Computed values

Q: What does optB88-vdW give for As2Pd3Se2 (C2/m) (+3.6% shear strain between [010] and [001])?
A: The average DOS within approximately ±0.4 eV of the Fermi level is 0.380 states/eV per atom.

Task: estimate the rVV10 result for ordered Mg0.5Cd0.5PbO2 (I4mm) (+1.6% biaxial strain in the (001) plane).
Answer: E_strained − E_unstrained 4.017 meV per atom and average in-plane stress (σxx + σyy)/2 (tensile > 0) 2.169 GPa

Q: What does DFT-PBEsol give for ordered TaGa0.5Al0.5 (Pmmm) (-2.25% biaxial strain in the (001) plane)?
A: The V/N is 15.8 A^3/atom.

Task: estimate the DFT-PBEsol result for a sheet of Hf3TiS8 (+2% biaxial strain in its plane).
Answer: calculated direct gap Eg,dir 0.709 eV

Task: estimate the GW (G₀W₀@PBE) result for Ge2N2O (Cmc2_1).
Answer: calculated band gap 4.43 eV

Task: estimate the RPBE result for ferruccite (BF4Na) (+1% biaxial strain in the (100) plane).
Answer: V/N 13.5 A^3/atom
In the lab, unstrained BF4Na (Cmcm) shows a volume of 12.11 Å³/atom (diffraction).

Task: estimate the DFT-PBEsol result for CrMoO6 (P4/mmm) (on the lattice of WMoO6).
Answer: average DOS within approximately ±0.2 eV of the Fermi level 0.465 states/eV per atom, electron spin polarization in an energy window around EF -40.55 % and maximum local spin moment 0.244 Bohr magnetons

Task: estimate the WC result for AgW4 (I4/m).
Answer: average DOS within approximately ±0.2 eV of the Fermi level 0.795 states/eV per atom

Q: What does DFT-PBE give for MoSi2-type Ni2Ta (at 5 GPa) (remark: doubtful: differences from other cells or methods may come from unequal k-meshes, smearings or other settings; without LO-TO splitting)?
A: The highest phonon wavenumber at q = 0 (without LO–TO splitting) is 262 cm-1.

Q: What does DFT-PBE give for Co9Fe (P-6m2) (+4.5% uniaxial strain along [1-100])?
A: The average DOS within approximately ±0.2 eV of the Fermi level is 0.969 states/eV per atom, the electron spin polarization in an energy window around EF is -65.44 %, the maximum local spin moment is 2.459 Bohr magnetons, the E_strained − E_unstrained is 12.89 meV per atom and the uniaxial stress σ (positive in tension) is 8.643 GPa.

Task: estimate the DFT-PBEsol result for GeScSiV (Pmc2_1).
Answer: lattice parameter a 3.694 Å, unit-cell parameter b 5.066 Å, cell length c 6.667 Å, crystallographic density Dx 5.232 g/cc and ⟨dNN⟩ 2.518 Å

Task: estimate the PET-OMat-S (machine-learned potential) result for C4Si3Ta (P3m1) (-0.8% uniaxial strain along [11-20]).
Answer: V/N 11.4 A^3/atom

Q: What does DFT-PBEsol give for AlCl12K4Ta (R-3m)?
A: The E_f is -1.73 eV per atom.

Task: estimate the DFT-PBEsol result for ε-Ag3Sn (Pmmn) (-1.2% biaxial strain in the (001) plane).
Answer: longest Sn bond length in the first coordination shell 3.013 Å and strain along the (001) plane normal 1.540 %

Task: estimate the PET-MAD-S 1.6 (machine-learned potential) result for PdAu2In3 (R3m) (remark: without LO-TO splitting).
Answer: highest phonon wavenumber at q = 0 (without LO–TO splitting) 174 cm-1

Task: estimate the DFT-r2SCAN result for B1 NZr (-3% biaxial strain in the (001) plane).
Answer: V/N 11.5 A^3/atom
In the lab, unstrained NZr (Fm-3m) shows a volume of 11.99 Å³/atom (diffraction).

Task: estimate the PBE+D3 result for BiSb3Te6 (R-3m) (remark: doubtful: it includes the strain energy of another functional's geometry).
Answer: E_f -0.15 eV per atom

Task: estimate the MACE-MPA-0 (machine-learned potential) result for MgPb (Pmma) (+1.5% biaxial strain in the (001) plane) (remark: doubtful).
Answer: E_strained − E_unstrained 1.106 meV per atom and average in-plane stress (σxx + σyy)/2 (tensile > 0) 0.436 GPa

Task: estimate the MACE-MPA-0 (machine-learned potential) result for ordered Zn0.2Hg0.8S (I-4m2).
Answer: single-crystal elastic constant C44 25.14 GPa, νH 0.353, speed of sound (longitudinal, polycrystalline) 3.298 km/s, isotropic aggregate VS 1.573 km/s and ΘD (elastic) 178.8 K

Task: estimate the DFT-PBE result for BaSrCaMgSi2O8 (P3m1) (+1.5% uniaxial strain along [0001]).
Answer: electron effective mass 0.41 m₀

Q: What does GLLB-SC give for Zn2AsBr (P2)?
A: The directional harmonic mean hole mass ⟨1/mh*⟩⁻¹ is 0.304 m₀.

Task: estimate the HSE06@PBE result for Li7TaO6 (R3) (on the lattice of Li7BiO6).
Answer: calculated direct gap Eg,dir 6.491 eV

Q: What does PET-OMat-S (machine-learned potential) give for NbO8Ti2V (Pmmm) (-1.5% biaxial strain in the (001) plane)?
A: The V/N is 10.9 A^3/atom.

Task: estimate the r2SCAN+rVV10 result for AuCu3Sn4 (C2) (remark: doubtful: it includes the strain energy of another functional's geometry).
Answer: E_f -0.05 eV per atom